We ran OFR2 on RbO4Cl (space group I-42m) (on the lattice of KO4Cl) and found that its theoretical direct band gap is 5.993 eV.

We ran HSE06 on trigonal Tl2ZrF6 (space group P-3m1) ((0001)-plane biaxial strain: +1%) and found that its theoretical direct band gap is 6.316 eV.

We ran r²SCAN on trigonal SnGeHfO6 (space group P312) and found that its theoretical direct band gap is 2.489 eV.

When monoclinic BaAg2SiSTe3 (space group Cm) is calculated with HSE06, the theoretical direct band gap is 1.581 eV.

We ran r²SCAN on YInO3 (space group Pnma) (-1.5% biaxial strain in the (001) plane) and found that its theoretical direct band gap is 3.536 eV.

When monoclinic ZnAlSiN3 (space group P21) is calculated with HSEsol, the theoretical direct band gap is 5.345 eV, the hole effective mass (harmonic mean over directions) is 1.083 m0, the Hill shear modulus is 128.4 GPa, the isotropic Young's modulus in the Voigt–Reuss–Hill (VRH) scheme is 322.5 GPa, the isotropic Poisson ratio (VRH) is 0.256 and the longitudinal sound speed in the polycrystalline material is 9.413 km/s.

When Al6PAs5 (space group C222) (+0.75% biaxial strain in the (001) plane) is calculated with HSE06, the theoretical direct band gap is 2.038 eV.

We ran TASK on fluorite CdF2 (space group Fm-3m) and found that its theoretical direct band gap is 5.932 eV. Experiment gives CdF2 (Fm-3m) a smallest direct gap of 8.7 eV.